LDA predicts that HfTi₂O₆ (P-3m1) (lattice parameters set to HfZr₂O₆ values) has a hole mass (harmonic mean over directions) of 0.664 m_e.
MACE-MPA-0 (machine-learned potential) predicts that Mg4PbSiO8 (F-43m) (+3% biaxial strain in the (111) plane, other dimensions held) has an energy relative to the unstrained cell of 19.93 meV/atom and a mean in-plane stress, positive in tension of 8.941 GPa.
Experiment gives unstrained LiH (Fm-3m) a static permittivity of 12.9 (298 K, lithium-7 isotope). PBEsol predicts that LiH (Fm-3m) (+1.8% shear strain between [110] and [001]) has a static dielectric constant of 14.0.
Experiment gives PbTiO3 (tetragonal perovskite, P4mm) a highest zone-centre phonon of 626.8 cm⁻¹ (ceramic, 300 K, unpolarised Raman). r²SCAN gives cubic perovskite PbTiO₃ (remark: without LO-TO splitting) a highest zone-center phonon of 485 cm-1.